Calculated properties

rhombohedral tungsten disulfide by GFN1-xTB (tight binding) (remark: without LO-TO splitting) => highest phonon wavenumber at q = 0 (without LO–TO splitting) 445 cm^-1 [experiment: WS2 (P63/mmc): highest zone-centre phonon 438 cm⁻¹ (at 300 K, by infrared reflectance, on a pressed pellet)]
trigonal RhCuAl (P3m1) by LDA => D(E_F) 0.439 states/eV per atom, average Fermi velocity 5.683 10⁵ m/s